Crystal & Symmetry & Method & Shear elastic modulus [GPa] & E [GPa] & experiment \\
\hline
V2HoCaO6 & P21, #4 & r2SCAN+U & 99 & 255 & - \\
Nb2NaKO6 & Pm, #6 & DFT-r2SCAN & 52 & 137 & K0.5Na0.5NbO3 (alloy, Amm2): Young's modulus = 102 GPa (298 K, poled ceramic, constant field); Nb2NaKO6 (alloy, Amm2): shear modulus = 54.6 GPa (ultrasonic interferometry at 2.7-10.8 GPa) \\